At the PET-OMAD-S (machine-learned potential) level, Mg at the Ti position (Mg$_\text{Ti}$) in tetragonal Ba$_{2}$TiNbO$_{6}$ (P4/mmm) (1 out of 4) shows a ΔE$_{sub}$ of 0.79 eV.
According to PBE, orthorhombic CV$_{2}$ has an a of 4.546 angstrom, a b lattice parameter of 5.729 angstrom, a lattice parameter c of 5.028 angstrom, a theoretical density of 5.777 g/cm³, a mean distance to the closest neighbouring atom of 2.008 angstrom and a shortest interatomic distance of 2.008 angstrom. Experiment gives it a = 4.567, b = 5.744, c = 5.026 Å (diffraction, on the paper's own axes). Experiment gives CV2 (phase not stated) a density of 5.665 g/cm³ (X-ray).
According to MACE-MPA-0+D3(BJ) (machine-learned potential), rhombohedral ScIn$_{3}$O$_{6}$ (R3) has a volume per atom of 12.7 Å^3/atom.
According to RPBE, a neutral Sn monovacancy (V$_\text{Sn}$) in cubic MgCuSn (F$\bar{4}$3m) (24-site supercell, all Δμ = 0 relative to the elemental phases) (remark: doubtful: it includes the strain energy of another functional's geometry) has a defect formation energy of 1.97 eV.
According to PBE, Ga substituting for Si (site 2 of 4) in NbSiC2 (P3m1) (25% Ga) (remark: doubtful: the average over energy may be far from the value at the Fermi level itself, and can even change the other way) has a density of states N(E) averaged over approximately E$_{F}$ ± 0.4 eV of 0.240 states/eV per atom.
According to PBEsol, a monoclinic tungsten diphosphide(1 0 0) slab (C2/m) (slab thickness = 3.7 Å) has a γ$_{surf}$ of 1.75 J/m².
According to PBE+D3, trigonal Mg$_{2}$CdZn$_{3}$S$_{6}$ (P3m1) has a calculated largest E$_{g}$ near the Fermi energy of 2.060 eV and a calculated energy gap between occupied and unoccupied states of 2.060 eV.
According to optB88-vdW, a rhombohedral Ga$_{3}$Al$_{2}$P$_{5}$(11$\bar{2}$0) slab (R3m) (slab thickness = 3.9 Å) has a calculated direct band gap of 2.200 eV.
According to HSE06@PBE, a monoclinic Al$_{2}$Si$_{2}$O$_{7}$(0 0 1) slab (C2/c) (slab thickness = 13.2 Å) has a calculated energy gap of 6.62 eV.
At the PBE level, a m-zirconium oxide(0 1 0) slab (slab thickness = 10.5 Å) shows a γ$_{surf}$ of 2.20 J/m². Experiment gives ZrO2 (monoclinic, P21/c) a mean surface energy of 3.4 J/m² (surface enthalpy, anhydrous surface, averaged over facets, calorimetry on nanoparticles).
According to LDA, a 2D sheet of tetragonal ferrous selenide (P4/nmm) (4-layer slab) (remark: doubtful) has a work function Φ of 4.61 eV. In experiments on FeSe (P4/nmm), the work function is 5.05 eV (on the (001) face, by laser photoemission, on a cleaved crystal).
According to r²SCAN, a neutral S antisite on the Mo site (S$_\text{Mo}$) in a sheet of MoW$_{2}$S$_{6}$ (36-site supercell, all Δμ = 0 relative to the elemental phases) has a defect formation energy of 6.55 eV.
At the PBE level, rhombohedral Li$_{2}$GeWO$_{6}$ (R$\bar{3}$) shows a bulk elastic modulus of 160 GPa.
According to PBEsol, a monoclinic InGaAlN$_{3}$(0 1 0) slab (Cm) (slab thickness = 9.8 Å) has a calculated direct band gap of 1.249 eV.
According to r²SCAN, CdZnTe2 (P3m1) has an a of 4.461 angstrom, a lattice parameter c of 7.390 angstrom, a theoretical density of 5.645 g/cm³, a mean distance to the closest neighbouring atom of 2.702 angstrom and a shortest interatomic distance of 2.654 angstrom.
According to PET-MAD-S 1.6 (machine-learned potential), a neutral Cu antisite on the Sb site (Cu$_\text{Sb}$) in hexagonal SrCuSb (P6$_{3}$/mmc) (24-site supercell, all Δμ = 0 relative to the elemental phases) has a defect formation energy of 3.18 eV.
According to PBEsol, P substituting for O (next to 3 Cd and 1 Zn) in MgCdZn2O4 (R3m) (6.25% P) has an a of 3.293 angstrom, a lattice parameter c of 33.70 angstrom, an average bond length at the dopant site (4 nearest neighbors) of 2.361 angstrom and a relative change in mean atomic volume of 2.690 %.
At the HSE06@PBE level, demicheleite-(Cl) (bismuth sulfide chloride) (Pnma) shows a calculated largest E$_{g}$ near the Fermi energy of 2.425 eV and a calculated energy gap between occupied and unoccupied states of 2.425 eV. When it is measured, the band gap is 1.89 eV (SbSI type).
According to PBEsol, vacancy-ordered double perovskite rubidium hexachlorotellurate(IV) (Fm$\bar{3}$m) (remark: doubtful: it includes the strain energy of another functional's geometry) has a ΔE$_{f}$ of -1.33 eV atom⁻¹. In experiments on Rb2TeCl6 (Fm-3m), the formation enthalpy is -1237 kJ/mol, or -1.425 eV/atom (single crystal, 298 K).
At the PET-OMat-S (machine-learned potential) level, orthorhombic PdNiSi$_{2}$ (Pmn2$_{1}$) shows a G$_{Hill}$ of 55.54 GPa and a Hill-averaged Young's modulus of 148.3 GPa.
According to PBEsol, As at the Se position (As$_\text{Se}$) in orthorhombic RbCeOSe (Pmm2) ((001) biaxial strain ε$_{∥}$ = +1.2% (ordered-cell indexing), 12.5% As) has a cell spin magnetic moment of 6.984 Bohr magnetons and a maximum site-projected spin moment of 0.740 Bohr magnetons.
At the LDA level, a neutral Sn monovacancy (V$_\text{Sn}$) (next to 4 Sn) in trigonal SiSn (P3m1) (supercell of 24 atoms, under silicon-rich conditions) shows a defect formation energy of 1.00 eV.
At the HSEsol level, the (11-20) surface of MgZn2O3 (P3m1) (4.9 Å film) shows an E$_{vac}$ − E$_{CBM}$ of 3.28 eV.
At the PBEsol level, a (10$\bar{1}$0) thin film of AuCuSn$_{2}$ (around 7 angstroms thick, outermost tin swapped out for bismuth) shows a work function Φ of 4.47 eV.